First-principles data

We ran PET-MAD-S 1.6 (machine-learned potential) on Al₃Cu₂ [C2/m] and found that its volume is 13.8 Å³/atom.

When cubic GaAs is calculated with PBEsol+D3, the volume is 22.6 Å³/atom. Experimentally, it has a volume of 22.59 Å³/atom (diffraction).

We ran r²SCAN+D3(BJ)-ATM on YLaO₃ [P3̄m1] and found that its volume is 14.9 Å³/atom.

We ran PBE+D3(BJ) on In6Se3Te2S [Cm] and found that its volume is 30.9 Å³/atom.